{"compound": "rhombohedral CeIn₂GaI₆", "space_group": "#146", "method": "r2SCAN+U", "m* of holes parallel to the (001) plane [m₀]": 0.87, "c-axis hole effective mass [m₀]": 3.4}
{"compound": "orthorhombic SrAu₂Zn", "space_group": "#62", "method": "r²SCAN", "Zn quadrupolar coupling magnitude [MHz]": 15.6, "highest-frequency Zn NQR line [MHz]": 4.67}
{"compound": "triclinic TlIBr₃", "space_group": "#2", "method": "r2SCAN+rVV10", "Bader partial charge averaged over Tl sites [e]": 0.72, "Bader partial charge averaged over I sites [e]": 0.54, "Bader partial charge averaged over Br sites [e]": -0.42}
{"compound": "LaAlGe2", "space_group": "Cmcm", "method": "r²SCAN", "Bader partial charge averaged over La sites [e]": 1.52, "Bader partial charge averaged over Al sites [e]": 1.50, "Bader partial charge averaged over Ge sites [e]": -1.51}
{"compound": "Sr3AgO4", "space_group": "P4/mmm", "method": "r²SCAN", "average volume of silver atoms by Bader partitioning [Å³]": 17.6, "average volume of strontium atoms by Bader partitioning [Å³]": 16.5, "average volume of oxygen atoms by Bader partitioning [Å³]": 15.5}
{"compound": "Nb5VIr2", "space_group": "P-4m2", "method": "r²SCAN", "worst-axis resistivity scaling figure of merit ρ_0 × λ [×10⁻¹⁶ Ω m²]": 15.0}
{"compound": "tetragonal Sr₂AgZn₇", "space_group": "#115", "method": "r²SCAN", "ε_2^inter(0.5 eV)": 87, "ε_2^inter(0.75 eV)": 46, "ε_2^inter(1 eV)": 32, "ε_2^inter(1.25 eV)": 25, "ε_2^inter(1.5 eV)": 22, "ε_2^inter(2 eV)": 11}
{"compound": "LaCu4Ge2", "space_group": "Cmmm", "method": "r²SCAN", "atomic volume [A^3/atom]": 16.3}
{"compound": "orthorhombic PdPt₆Sb₂", "space_group": "#71", "method": "r²SCAN", "worst-axis resistivity scaling figure of merit ρ_0 × λ [×10⁻¹⁶ Ω m²]": 28.8}
{"compound": "orthorhombic SrAuScSe₃", "space_group": "#62", "method": "r²SCAN", "formation enthalpy [eV/atom]": -1.58}
{"compound": "orthorhombic Nb₃AuC", "space_group": "#63", "method": "r²SCAN", "lightness in the CIE L*a*b* color space": 80, "a*": -2, "CIE b*": 3, "CIE 1976 a,b chroma": 4}
{"compound": "4H-SnSe₂", "method": "r2SCAN+rVV10", "ratio of bulk to shear moduli (K/G)": 1.59, "longitudinal sound velocity [km/s]": 3.20, "speed of sound (transverse waves) [km/s]": 1.87, "v_m [km/s]": 2.07, "Debye temperature [K]": 208, "minimal lattice thermal conductivity (k_min) [W/mK]": 0.44, "measured": "SnSe2 (1T, CdI2-type, P-3m1): Debye temperature = 180 K (powder, calorimetric, low-temperature heat capacity)"}
{"compound": "NbNiRuRh", "space_group": "Pmmm", "method": "r²SCAN", "minimum niobium–ruthenium bond distance d_min [Å]": 2.65, "minimum nickel–rhodium bond distance d_min [Å]": 2.65}
{"compound": "tetragonal Ba₂PtGa₇", "space_group": "#115", "method": "r²SCAN", "worst-axis resistivity scaling figure of merit ρ_0 × λ [×10⁻¹⁶ Ω m²]": 36.5}
{"compound": "monoclinic In₂PaBr₆", "space_group": "#14", "method": "r2SCAN+rVV10", "n(In 5s) per atom summed over filled states": 2.0, "occupied In 5s band centre relative to the VBM [eV]": -3.37, "n(In 5p) per atom summed over filled states": 0.8, "n(Pa 6d) per atom summed over filled states": 2.3, "n(Pa 5f) per atom summed over filled states": 1.8, "occupied Pa 5f band centre relative to the VBM [eV]": -1.33}
{"compound": "orthorhombic Sr₂NiRhSn₄", "space_group": "#38", "method": "r²SCAN", "ε_2^inter(0.5 eV)": 46, "ε_2^inter(0.75 eV)": 23, "ε_2^inter(1 eV)": 25, "ε_2^inter(1.25 eV)": 17, "ε_2^inter(1.5 eV)": 13, "ε_2^inter(2 eV)": 11}